Calculations on PbSiO4 (space group C2221) with HSE06 yield a calculated Eg of 2.9 eV. Calculations on K₂Al₂Se₃Te (space group C2) with HSE06 yield a calculated direct gap Eg,dir of 3.516 eV. With PET-OMAD-S (machine-learned potential), we obtain for Ga4BSb5 (space group Imm2) a bulk modulus B of 55 GPa. Calculations on PbSi3Ge4 (space group R3m) with PBEsol yield a C33 of 118.3 GPa, a C44 of 29.66 GPa, a polycrystalline Poisson's ratio ν (Hill average) of 0.283, a polycrystalline P-wave velocity of 4.558 km s⁻¹, an isotropic aggregate VS of 2.506 km s⁻¹ and a Debye temperature (elastic) of 290.4 K. Calculations on RbCa₂O₆At (space group R3̄) with HSE06 yield a calculated direct gap Eg,dir of 3.277 eV. Calculations on KCaI₂Br (space group P1) with PBEsol yield a V/N of 41 Å^3/atom. Calculations on SrCaRh₄Sn₄ (space group Cmmm) (+3% [001] uniaxial strain) with PET-OMAD-S (machine-learned potential) yield a V/N of 22 Å^3/atom. Calculations on CoPt2Al4 (space group R-3m) with MACE-MPA-0 (machine-learned potential) (remark: without LO-TO splitting) yield a highest phonon wavenumber at q = 0 (without LO–TO splitting) of 325 cm^-1. With mTASK, we obtain for 1T-HfSe₂ (space group P3̄m1) (-1.5% strain along [112̄0], no Poisson relaxation) a calculated direct gap Eg,dir of 2.249 eV. In experiments on unstrained HfSe2 (1T, P-3m1), the smallest direct gap is 2.02 eV (reflectivity). Calculations on TiIr (space group Cmmm) with HSE06 yield a V/N of 15 Å^3/atom. In experiments on TiIr (P4/mmm), the volume is 14.74 Å³/atom (diffraction). Calculations on Cs₃AgTe (space group P6₃/m) with HSE06 (remark: doubtful) yield a density of states N(E) averaged over approximately EF ± 0.2 eV of 0.295 states/eV per atom. With r²SCAN, we obtain for TaMoAs2 (space group Imm2) (+2% biaxial strain in the (100) plane, other dimensions held) an e-ph coupling constant of 0.320 and an electron MFP at 300 K of 6.951 nm.